AlAu5Mn (#123) by r²SCAN => B_0 129 GPa
AlIn5Co6 (#65) by MACE-MPA-0 (machine-learned potential) => B_0 132 GPa
NbNi2 (I4/mmm) by r²SCAN => B_0 217 GPa
PbMgSeTe (P2/m) by PET-OMat-S (machine-learned potential) => B_0 46 GPa
Sn2Cd2MgTe5 (#166) by r²SCAN => B_0 49 GPa
NbRu2Zn (Fm-3m), on the lattice of WRu2Zn by HSE => B_0 280 GPa
Ru3Ti (#139) by HSE => B_0 283 GPa
Cd5Zn2S6Se (R3m) by PET-OMAD-S (machine-learned potential) => B_0 62 GPa
Y2HfIr3 (P4/mmm) by PET-MAD-S 1.6 (machine-learned potential) => B_0 147 GPa
Au3V (#221), constrained to the VRh3 lattice by HSE => B_0 482 GPa
Y3NbO7 (Pnma) by HSE => B_0 138 GPa
YTaGe (P4/nmm) by HSE => B_0 114 GPa
zinc-blende Sn0.5Ge0.5 by r²SCAN => B_0 55 GPa
WCoAs2 (#194) by GGA-PBEsol => B_0 202 GPa
Sn2Hg2Se3Te (R3m) by PET-OMat-S (machine-learned potential) => B_0 22 GPa
TiZr2C2 (Immm), on the lattice of HfZr2C2 by SevenNet-0 (machine-learned potential) => B_0 120 GPa
GaZnAgS3 (#8) by PET-OMAD-S (machine-learned potential) => B_0 70 GPa
GaIn6P7 (#146) by r²SCAN => B_0 71 GPa
barium indate (Ba2In2O5) (#14) by SevenNet-l3i5 (machine-learned potential) => B_0 48 GPa
ordered Mg0.5Cd0.5BeTe2 (#156) by N12 => B_0 41 GPa
Ir3Ge (#221) by rVV10 => B_0 249 GPa
zinc-blende CuCl (F-43m) by GGA-PBEsol => B_0 63 GPa [lab value: bulk modulus 39.8 GPa (from measured elastic constants)]
TaZrK2O6 (#225) by r²SCAN => B_0 170 GPa
ordered Mo0.25W0.75S1.75Te0.25 (#156) by GFN1-xTB (tight binding) (remark: doubtful: it relaxed to a cell whose proportions differ from the given one's by over 8%) => B_0 66 GPa